{"compound": "NaV4O8", "space_group": "P-1", "method": "r2SCAN+U", "volume [Å³/atom]": 11.2}
{"compound": "orthorhombic manganese orthovanadate", "method": "r2SCAN+U", "volume [Å³/atom]": 11.9, "measured": "volume 11.99 Å³/atom (diffraction)"}
{"compound": "Ag2 F6 K1", "space_group": "P4/m, #83", "method": "DFT (r2SCAN)", "volume [Å³/atom]": 16.8}
{"compound": "Al3 C2", "space_group": "P-1, #2", "system": "spin polarisation off", "method": "DFT (r2SCAN)", "volume [Å³/atom]": 12.1}
{"compound": "Ge1 Na1 O6 Ru1 Sr1", "space_group": "P4/nmm, #129", "method": "DFT (r2SCAN)", "volume [Å³/atom]": 11.1}
{"compound": "Cr6Ru", "space_group": "R-3", "method": "DFT (r2SCAN)", "volume [Å³/atom]": 13.2}
{"compound": "B1 Cu2 N1 O6", "space_group": "C2, #5", "method": "r2SCAN+U", "volume [Å³/atom]": 10.2}
{"compound": "Ti2Ni4P3", "space_group": "P-62m", "method": "r2SCAN+rVV10", "volume [Å³/atom]": 12.0}
{"compound": "BiScTe3", "space_group": "P21/m", "method": "r2SCAN+rVV10", "volume [Å³/atom]": 32.9}
{"compound": "Cu4(SO4)Se", "space_group": "I-4", "method": "r2SCAN+rVV10", "volume [Å³/atom]": 14.9}
{"compound": "K2Ba4Sr2Cr2ZrTiRu4O24", "space_group": "C2/m", "method": "DFT (r2SCAN)", "volume [Å³/atom]": 12.5}
{"compound": "Sr2Zn2SiN4", "space_group": "P21/c", "method": "DFT (r2SCAN)", "volume [Å³/atom]": 15.0}